r2SCAN meta-GGA run on ScTaNi4Al2 (P4/mmm) finished: mean atomic volume = 13.4 A^3/atom
r2SCAN meta-GGA run on BeMnGa4Se8 (P-4) finished: mean atomic volume = 23.7 A^3/atom
r2SCAN meta-GGA run on ordered Na0.625Li0.375Br (R-3m) finished: mean atomic volume = 24.2 A^3/atom
r2SCAN meta-GGA run on Sc4In5Al2 (P2/m) finished: mean atomic volume = 21.5 A^3/atom
r2SCAN+U+rVV10 run on LiMn2I6 (P-31m) finished: mean atomic volume = 32.8 A^3/atom
r2SCAN+rVV10 run on Mo2TeSe2S (P3m1) finished: mean atomic volume = 21.1 A^3/atom
r2SCAN+rVV10 run on Rb2PbCeS4 (P2/m) finished: mean atomic volume = 29.0 A^3/atom
r2SCAN+rVV10 run on CsTlSiSe3 (P-1) finished: mean atomic volume = 32.5 A^3/atom
r2SCAN meta-GGA run on La2Au3Al5 (Ibam) finished: mean atomic volume = 20.8 A^3/atom
r2SCAN meta-GGA run on W2CrMn5B2 (P4/mbm) finished: mean atomic volume = 11.2 A^3/atom
r2SCAN meta-GGA run on SrMgAg2Al2 (P-3m1) finished: mean atomic volume = 22.5 A^3/atom
r2SCAN+U run on Cu2MnCr3O8 (R-3m) finished: mean atomic volume = 10.3 A^3/atom
r2SCAN meta-GGA run on Ba2PtGe (Amm2) finished: mean atomic volume = 31.9 A^3/atom
r2SCAN meta-GGA run on Y3Co6Ga2 (Im-3m) finished: mean atomic volume = 16.0 A^3/atom
r2SCAN meta-GGA run on In2WO6 (P212121) finished: mean atomic volume = 12.3 A^3/atom
r2SCAN meta-GGA run on Sr2RuAgN (P4/mmm) finished: mean atomic volume = 22.3 A^3/atom
r2SCAN+rVV10 run on Tl4GaBr5 (I4/mmm) finished: mean atomic volume = 34.7 A^3/atom
r2SCAN meta-GGA run on Fe2PtCu (P4/mmm) finished: mean atomic volume = 12.8 A^3/atom
r2SCAN+U run on AmTiSi3O9 (P-6c2) finished: mean atomic volume = 12.8 A^3/atom
r2SCAN+U+rVV10 run on K2TlCuBr5 (Cmc21) finished: mean atomic volume = 30.1 A^3/atom
r2SCAN+rVV10 run on HgC12N6H8Cl2 (P-1) finished: mean atomic volume = 11.5 A^3/atom; vs measured: volume = 12.29 Å³/atom (298 K, diffraction)
r2SCAN meta-GGA run on BiCd2ZrO6 (R3) finished: mean atomic volume = 13.8 A^3/atom
r2SCAN+rVV10 run on Na3(NO3)(SO4)·H2O (P21/m) finished: mean atomic volume = 11.9 A^3/atom
r2SCAN meta-GGA run on CuMn2GeS4 (I-42m) finished: mean atomic volume = 20.7 A^3/atom
r2SCAN+U run on Li2AcUF8 (I-4) finished: mean atomic volume = 14.2 A^3/atom
r2SCAN+U+rVV10 run on TlCdFe2I8 (P1) finished: mean atomic volume = 39.8 A^3/atom
r2SCAN meta-GGA run on MgCo2Al (P4/mmm) finished: mean atomic volume = 13.0 A^3/atom
r2SCAN meta-GGA run on CaNp(PO4)2 (C2) finished: mean atomic volume = 12.6 A^3/atom
r2SCAN meta-GGA run on KCd2IO6 (R3) finished: mean atomic volume = 14.4 A^3/atom
r2SCAN+rVV10 run on Ba6Sn2OS (Fm-3m) finished: mean atomic volume = 36.6 A^3/atom
r2SCAN meta-GGA run on Ta5Nb6W (Immm) finished: mean atomic volume = 17.8 A^3/atom
r2SCAN meta-GGA run on Ba2UBe2P4 (C2/m) finished: mean atomic volume = 22.7 A^3/atom